Computed values

WC run on TiNbMoSi6 in P2 finished: D(E) averaged from about 0.2 eV below to about 0.2 eV above EF = 0.336 states/eV per atom
MACE-MPA-0 (machine-learned potential) run on In4PBi3 in Amm2 finished: wavenumber of the lowest-lying optical phonon at the Brillouin zone centre (negative if imaginary) = 14.60 1/cm
r2SCAN meta-GGA run on manganese distannide in I4/mcm finished: D(E) averaged from about 0.2 eV below to about 0.2 eV above EF = 0.569 states/eV per atom, degree of spin polarisation around EF = -17.36 %, max. atomic spin moment ms = 3.087 Bohr magnetons; vs lab value: ordered moment = 2.33 μB (for Mn, neutron diffraction)
GGA-PBEsol run on InAlO3 in R3m, -3% biaxial strain in the (11-20) plane, other dimensions held finished: wavenumber of the lowest-lying optical phonon at the Brillouin zone centre (negative if imaginary) = 187.4 1/cm, direction-averaged optical dielectric constant = 3.873, static refractive index n(0) averaged over directions = 1.968
rev-vdW-DF2 run on V2WMoS8 in P-6m2, +0.75% biaxial strain in the (0001) plane finished: net magnetic moment μ = 0.12 μB/atom
PBE0 run on InAl2Sb3 in P3m1, +1% uniaxial strain along [1-100] finished: calculated electronic band gap = 1.68 eV
PBEsol0 run on Ga3P2As in Imm2 finished: calculated electronic band gap = 2.69 eV
DFT-LDA run on NiO in Fm-3m (remark: doubtful) finished: incompressibility = 256 GPa; vs lab value: bulk modulus = 199 GPa (bunsenite, 298 K, isothermal)